Calculated properties

β-Fe$_2$PO$_5$ (space group I4$_1$/amd), under uniaxial strain of -1% in the [110] direction | PBEsol | net magnetization 0.00 Bohr magnetons per atom
YSc$_2$InN$_4$ (space group I$\bar{4}$m2) | PET-MAD-S 1.6+D3(BJ) (machine-learned potential) | V/N 12.4 Å^3/atom
barium antimonate (BaSb$_2$O$_6$) (space group P$\bar{3}$1m), +1.2% isotropic strain within the (0001) plane | PW91 (remark: without LO-TO splitting) | highest phonon wavenumber at q = 0 (without LO–TO splitting) 604 cm⁻¹
NaCl-type rubidium hydride, -3% isotropic strain within the (001) plane | mBJ | orientationally averaged effective hole mass (harmonic average) 1.422 m0
BaIn$_2$SnO$_6$ (space group P4/mmm) | PBE | density of states within about 0.2 eV of the Fermi energy 0.872 states/eV per atom
PbSe (space group Fm-3m), on the lattice of PbS | PBEsol | shear modulus (VRH average) 36.18 GPa | VRH Young's modulus 94.64 GPa | stiffness matrix element C11 213.3 GPa | stiffness matrix element C12 16.57 GPa | stiffness matrix element C44 15.66 GPa | Poisson's ratio from the Hill-averaged bulk and shear moduli 0.308 [measured: unstrained PbSe (Fm-3m): Young's modulus 65.2 GPa (300 K, ultrasonic pulse-echo), C12 19.3 GPa (300 K), C44 15.9 GPa (300 K), Poisson's ratio 0.29 (300 K, ultrasonic pulse-echo); unstrained PbSe (rock salt, Fm-3m): shear modulus 25.3 GPa (ultrasonic sound velocity), C11 123.7 GPa (298 K)]
FeCo$_2$Pt (space group Pmm2), under uniaxial strain of +1.6% in the [010] direction | LDA | density of states within about 0.2 eV of the Fermi energy 0.997 states/eV per atom | degree of spin polarisation around E$_F$ -47.19 % | largest atomic spin magnetic moment 2.625 Bohr magnetons
Ti$_3$NbSi$_4$ (space group Pmmm) | PET-OMAD-S (machine-learned potential) (remark: without LO-TO splitting) | highest phonon wavenumber at q = 0 (without LO–TO splitting) 389 cm⁻¹
Cd$_2$SbTaAs$_4$ (space group Pmm2) | PBEsol | frequency of the lowest Γ-point optical mode (negative values denote imaginary frequencies) 18.42 cm⁻¹
CaMgF$_4$ (space group P4/mmm) | PET-MAD-S 1.6 (machine-learned potential) (remark: doubtful: the cell is unstable against strain in DFT) | stiffness matrix element C11 143.5 GPa | stiffness matrix element C12 102.3 GPa | stiffness matrix element C13 48.82 GPa | stiffness matrix element C33 226.5 GPa | stiffness matrix element C44 -149.5 GPa
aluminum tantalate (AlTaO$_4$) (space group P$\bar{4}$m2), under 12 GPa | PBE (remark: doubtful) | electron band mass 0.84 m0
AgNbS3 (space group R3c), +3.6% uniaxial strain along [1-100], other dimensions held | PBEsol | elastic strain energy 9.235 meV/atom | stress along the uniaxial loading direction (positive for tension) 3.959 GPa